At the PBE level, cubic Mo2Co (No. 225) (external pressure of 2.5 GPa) (remark: not the ground state) shows a cell length a of 5.712 Å, a D_calc of 8.939 g/cm^3, a mean nearest-neighbor separation of 2.473 Å, a shortest Co–neighbor distance in the first coordination shell of 2.473 Å, a longest Co bond length in the first coordination shell of 2.473 Å and a dilatation ΔV/V of -1.217 %.
At the r2SCAN level, monoclinic Si5GeN8 (No. 9) (under uniaxial strain of -1.6% in the [100] direction) shows a cell length a of 7.681 Å, a unit-cell edge length b of 13.62 Å, a unit-cell parameter c of 5.694 Å, a D_calc of 3.624 g/cm^3, a mean nearest-neighbor separation of 1.731 Å and a shortest N–neighbor distance in the first coordination shell of 1.716 Å.
At the LDA level, tetragonal CdZnS2 (No. 115) (under uniaxial strain of +2% in the [110] direction) shows a cell length a of 3.914 Å, a unit-cell parameter c of 5.562 Å, a D_calc of 4.717 g/cm^3, a mean nearest-neighbor separation of 2.361 Å, a shortest Cd–neighbor distance in the first coordination shell of 2.488 Å and a longest Cd bond length in the first coordination shell of 2.488 Å.
Measurements on LaCuSTe (P21/c) find a = 6.495, b = 7.769, c = 7.466 Å (153 K, X-ray diffraction, on the paper's own axes). At the r2SCAN level, monoclinic LaCuSTe (No. 14) (-0.75% (010) biaxial strain) shows a cell length a of 6.461 Å, a unit-cell edge length b of 7.824 Å, a unit-cell parameter c of 7.455 Å, a D_calc of 6.404 g/cm^3, a mean nearest-neighbor separation of 2.524 Å and a shortest La–neighbor distance in the first coordination shell of 2.876 Å.
According to PBE+D3(BJ), rhombohedral CuAlNBr (No. 160) has a cell length a of 3.461 Å, a unit-cell parameter c of 19.11 Å, a D_calc of 4.634 g/cm^3 and a mean nearest-neighbor separation of 2.050 Å.
Experiment gives AlSb (cubic, F-43m) a density of 4.26 g/cm³ (298 K). According to PBE, tetragonal AlSb (No. 123) has a cell length a of 3.457 Å, a unit-cell parameter c of 3.784 Å, a D_calc of 5.462 g/cm^3 and a mean nearest-neighbor separation of 3.091 Å.
Experiment gives unstrained Zn3P2 (P42/nmc) a density of 4.55 g/cm³ (288 to 298 K). Experiment gives unstrained Zn3P2 (tetragonal, P42/nmc) a = 8.1, c = 11.45 Å. According to PBE, alpha-Zn3P2 (P42/nmc) (+0.8% biaxial strain in the (001) plane) has a cell length a of 8.190 Å, a unit-cell parameter c of 11.34 Å, a D_calc of 4.507 g/cm^3, a mean nearest-neighbor separation of 2.372 Å, a shortest Zn–neighbor distance in the first coordination shell of 2.343 Å and a longest Zn bond length in the first coordination shell of 2.632 Å.
As measured, unstrained Se (grey hexagonal, P3121) has a = 4.366, c = 4.959 Å. As measured, unstrained Se (hexagonal-rhombohedral (grey, metallic), P3121) has a density of 4.82 g/cm³. At the PBE+D3(BJ) level, trigonal Se (No. 152) (under uniaxial strain of +1% in the [11-20] direction) shows a cell length a of 4.061 Å, a unit-cell parameter c of 5.126 Å, a D_calc of 5.339 g/cm^3, a mean nearest-neighbor separation of 2.442 Å, a shortest Se–neighbor distance in the first coordination shell of 2.442 Å and a longest Se bond length in the first coordination shell of 2.445 Å.